Calculated properties

- GeBiSbTe₄ (space group R3m): rev-vdW-DF2 lattice constant a 4.320 Å, lattice constant c 41.36 Å, density 6.809 g/cm³, mean distance to the nearest neighbour 3.023 Å, mean spacing of the layers 13.79 Å
- ordered PtP₁.₇₅Sb₀.₂₅ (space group R3), substitutional Sn impurity at the P site (site 2 of 3), x_Sn = 14.3%: DFT-PBEsol lattice constant a 8.338 Å, lattice constant c 10.09 Å, mean distance from the doped site to its 4 nearest neighbours 2.569 Å, change in volume per atom 5.532 %
- Pt₃Ca₂O₈ (space group R3̄m): DFT-PBE lattice constant a 6.293 Å, lattice constant c 15.44 Å, density 7.465 g/cm³, mean distance to the nearest neighbour 2.089 Å, mean distance from Ca to its 6 nearest neighbours 2.369 Å [observed: a = 6.196, c = 15.404 Å (diffraction)]
- Al₂Ga₂InSb₅ (space group Cm), substitutional Ge impurity at the Sb site (next to 1 Al and 3 In), substituted fraction x = 1/15: DFT-PBE lattice constant a 7.680 Å, lattice constant b 4.439 Å, lattice constant c 18.29 Å, mean distance from the doped site to its 4 nearest neighbours 2.585 Å, change in volume per atom -1.923 %
- Cd₃Se₂Te (space group Cmc2₁): DFT-r2SCAN lattice constant a 4.443 Å, lattice constant b 23.05 Å, lattice constant c 7.248 Å, density 5.573 g/cm³, mean distance to the nearest neighbour 2.687 Å, shortest distance between two atoms 2.656 Å
- GaIn₂As₃ (space group P3m1): DFT-r2SCAN lattice constant a 4.220 Å, lattice constant c 10.35 Å
- In2Ge2O7 (space group Fd-3m): DFT-PBEsol lattice constant a 9.766 Å
- GaAlO3 (space group R32), Ge substituting for Al, 1 in 8: DFT-PBEsol lattice constant a 4.925 Å, lattice constant c 13.31 Å, mean distance from the doped site to its 6 nearest neighbours 2.039 Å, change in volume per atom 2.070 %